Calculated properties

## Al2La9BaN8 (space group P4mm)
PBEsol results
volume per atom: 19.9 Å³/atom

## Cs3Ba2TaO6 (space group C2/m)
r²SCAN+rVV10 results
B0: 69 GPa

## RhInCs2Te2Se2 (space group P-3m1)
r²SCAN+rVV10 results
formation energy E_f of the most favorable swap defect between two different elements: 2.78 eV

## CaNa2GeO4 (space group Pmn21)
r2SCAN results
theoretical density: 3.12 g cm⁻³
energy relative to competing phases: 33 meV atom⁻¹
atomisation energy per atom: 4.68 eV per atom

## Ba4Bi2Te (space group I-42d)
r²SCAN+rVV10 results
G-modulus: 18 GPa
E: 45 GPa

## CuCrO4 (space group Imma)
r²SCAN+U+rVV10 results
total magnetic moment per atom: 0.00 μB per atom

## TiGe2F8 (space group C2/c)
r²SCAN+U+rVV10 results
theoretical density: 3.70 g cm⁻³

## Ta49Si23 (space group P422)
r2SCAN results
volume per atom: 16.1 Å³/atom

## CuBaSi (space group P213), (201) surface
r²SCAN+rVV10 results
E_vac − EF: 3.06 eV

## sodium disilicate (Na2Si2O5) (space group P21/c)
HSE06 results
theoretical direct gap Eg^dir: 6.38 eV

## CuBaGe (space group P63/mmc), (10-12) surface
PBEsol results
surface energy: 0.67 J/m²

## In2SiO5 (space group P21/c)
r2SCAN results
G-modulus: 66 GPa
E: 176 GPa

## Zn2NCl (space group P-3m1)
HSE06 results
theoretical band gap Eg: 1.27 eV
observed: Zn2NCl (Pna21): band gap = 3.21 eV

## KTiO4H3 (space group R3), (02-21) surface
r2SCAN results
surface energy: 0.31 J/m²

## Gd2Si2O7 (space group Pnma)
an estimate of Ce³⁺'s light (r²SCAN+U ΔSCF and a learned potential's force constants) results
estimated Stokes shift of the Ce³⁺ emission: 0.33 eV
estimated FWHM of each of the two Ce³⁺ emission bands at 300 K: 236 meV

## Nb9O (space group P-3m1), (10-10) surface
r2SCAN results
surface energy: 2.18 J/m²